{"compound": "Bi2S3", "space_group": "Fddd", "method": "r²SCAN+rVV10", "incompressibility [GPa]": 31, "observed": "Bi2S3 (Pnma): bulk modulus 38.9 GPa (powder, pressure-volume equation of state)"}
{"compound": "Bi4Sr9O3", "space_group": "I4mm", "method": "G₀W₀@r²SCAN (with r²SCAN's spin-orbit coupling added)", "calculated Eg^dir (G0W0+SOC) [eV]": 1.10, "calculated G₀W₀+SOC gap difference Eg(direct) − Eg(fundamental) [eV]": 0.01}
{"compound": "Sr2Ag2SeSF2", "space_group": "P4mm", "method": "DD-RSH-CAM with spin-orbit coupling", "calculated band gap [eV]": 2.86}
{"compound": "Au3AgCu4", "space_group": "I4/mmm", "method": "r2SCAN", "volume [Å^3/atom]": 14.5}
{"compound": "Ba5Sr2O9", "space_group": "I4/mmm", "method": "HSEsol", "static relative permittivity": 29.5}
{"compound": "NbTa15CuAg15O48", "space_group": "P1", "method": "r²SCAN, averaged at 300 K, over all directions", "remark": "or more", "mean hole effective mass mh* [m_0]": 50.00}
{"compound": "Mg4InPTe4", "space_group": "Imm2", "method": "HSE06", "calculated lowest direct bandgap [eV]": 2.26, "crystal density [g/cm^3]": 3.92, "energy relative to the most stable decomposition products [meV per atom]": 42}
{"compound": "GaAlB2O6", "space_group": "P2/c", "method": "r2SCAN", "volume [Å^3/atom]": 8.2}
{"compound": "VO5As", "space_group": "P4/n", "method": "r2SCAN", "formation energy per atom [eV/atom]": -1.85}
{"compound": "W3Si", "space_group": "P4/nmm", "system": "(001) surface", "method": "r2SCAN", "γ_surf [J m-2]": 2.32}
{"compound": "Zr3N2S2", "space_group": "R-3m", "method": "r²SCAN+D4", "shear modulus [GPa]": 48, "modulus of elasticity [GPa]": 118}
{"compound": "Li2SiTeS2", "space_group": "Cmc21", "method": "r2SCAN", "formation energy per atom [eV/atom]": -1.01}
{"compound": "Sr2Sb2O7", "space_group": "Fd-3m", "method": "HSE06", "calculated lowest direct bandgap [eV]": 0.07}
{"compound": "InPd4Mn", "space_group": "Cmcm", "method": "r2SCAN", "formation energy per atom [eV/atom]": -0.49}
{"compound": "CuZnPS4", "space_group": "I-4", "method": "r2SCAN", "volume [Å^3/atom]": 19.9}
{"compound": "Ru4Cu3NdO12", "space_group": "Im-3", "method": "r2SCAN", "remark": "4f moments left out", "largest site-resolved magnetic moment [μ_B]": 0.83, "saturation magnetization [T]": 0.23, "abs((N_↑ − N_↓)/(N_↑ + N_↓)) at EF [%]": 100}
{"compound": "ZnLi2Se2", "space_group": "Pmm2", "method": "r²SCAN+rVV10", "magnetic moment [μB/atom]": 0.00}
{"compound": "Ti3Ru5B2", "space_group": "P4/mbm", "system": "(311) surface", "method": "r2SCAN", "WF [eV]": 4.44}
{"compound": "SnBeMg15Si15As24P8", "space_group": "P1", "method": "r²SCANh", "calculated band gap [eV]": 1.99}
{"compound": "Sc2Ag3LuS6", "space_group": "P31m", "system": "(11-20)-oriented surface", "method": "r2SCAN", "γ_surf [J m-2]": 0.61}
{"compound": "OsW4Te11O48", "space_group": "P-1", "method": "r²SCANh", "remark": "the magnetic order is undecided", "largest site-resolved magnetic moment [μ_B]": 0.82, "saturation magnetization [T]": 0.03}
{"compound": "Au2Sc", "space_group": "I4/mmm", "system": "(211)-oriented surface", "method": "r2SCAN", "γ_surf [J m-2]": 1.49}
{"compound": "SnInF5", "space_group": "C2/c", "method": "a search for other structures (HSEsol, from learned potentials' guesses)", "energy of the lowest competing structure found in a search relative to this crystal [meV per atom]": -17}
{"compound": "Cs3Sc8Zr4O8N8", "space_group": "P321", "system": "(0001) surface", "method": "r2SCAN", "γ_surf [J m-2]": 0.08}